According to HSE06, orthorhombic Ag₂SiTe₃ (No. 44) has an E_form of -0.14 eV/atom.
At the r2SCAN level, Cd4S3Se (P3m1) shows a theoretical E_gap of 1.30 eV.
At the MS2 level, Co5Pb (Cmmm) (remark: doubtful) shows an E_form of 0.16 eV/atom.
At the r2SCAN level, orthorhombic Mg₂ScSbN₄ (No. 31) (remark: doubtful) shows a harmonic mean of the directional hole effective masses of 1.869 m0.
At the PBEsol level, rhombohedral BeHgZn₂Se₄ (No. 160) shows an E_form of -0.52 eV/atom.
According to r2SCAN, 6H-ZnS (P63mc) (+2% biaxial strain in the (10-10) plane) has a total energy per atom referenced to zero strain of 6.542 meV/atom and an average in-plane normal stress (+ tensile, − compressive) of 2.786 GPa.
At the PBEsol level, ilmenite-type NiTiO₃ (external pressure of 12 GPa) shows a theoretical E_gap of 0.65 eV.
At the HSE06+D3 level, In4Ga2Te3Se3 (P3m1) (-1.2% biaxial strain in the (0001) plane) shows a mean atomic volume of 30.9 Å³/atom.
According to PBEsol, CaIn2Sb (P4/mmm) (on the lattice of CaIn2Bi) has a density of states N(E) averaged over approximately EF ± 0.2 eV of 0.454 states/eV per atom, a Voigt–Reuss–Hill shear modulus of 12.34 GPa, a VRH Young's modulus of 33.09 GPa, an elastic stiffness c11 of 52.86 GPa, an elastic stiffness c12 of 34.09 GPa and an elastic stiffness c13 of 24.19 GPa.
According to r2SCAN, trigonal Sr₃Fe₂SnSe₉ (No. 164) (remark: doubtful: it includes the strain energy of another functional's geometry) has an E_form of -0.82 eV/atom.
At the PBEsol level, tetragonal TiMoCN (No. 123) (same cell size and shape as TiZrCN) shows a lowest zone-centre optic mode frequency (negative when imaginary) of 116.5 cm⁻¹.
According to r2SCAN, Rh2RuAl4 (R3m) has a lattice parameter along the a axis of 2.817 Å, a length of lattice vector c of 44.02 Å, a D_calc of 6.832 g cm⁻³, an average nearest-neighbor distance ⟨dNN⟩ of 2.550 Å, a shortest bond length from Al to its first coordination sphere of 2.542 Å and a maximum first-shell bond length around aluminum of 2.851 Å.
According to LDA, Fe3Ge (Pm-3m) has a density of states N(E) averaged over approximately EF ± 0.2 eV of 0.930 states/eV per atom, an average band velocity magnitude at EF of 2.099 10⁵ m/s, a near-EF spin polarization of -58.14 % and a max. atomic spin moment ms of 2.023 μB. Experimentally, it has an ordered moment of 2.2 μB (for Fe, magnetization and Mossbauer spectroscopy).
According to HSE06, cubic MgScIr₄ (No. 216) (uniaxial strain ε = +1% along [111]) has a mean atomic volume of 16.4 Å³/atom.
According to PBEsol, cubic MoFeCoGe (No. 216) has a total magnetic moment per atom of 0.68 μB/atom.
According to PBEsol, ZnTe (P6422) has an elastic stiffness c33 of 95.08 GPa, an elastic stiffness c44 of 31.83 GPa, a VRH Poisson's ratio of 0.278, a polycrystalline longitudinal sound velocity of 3.853 km s⁻¹, a vt (polycrystal) of 2.137 km s⁻¹ and a θD from the mean sound velocity of 241.9 K. When ZnTe (F-43m) is measured, the Poisson's ratio is 0.3, the longitudinal speed of sound is 3.8 km/s (298 K) and the Debye temperature is 225 K (from low-temperature elastic constants, on a single crystal).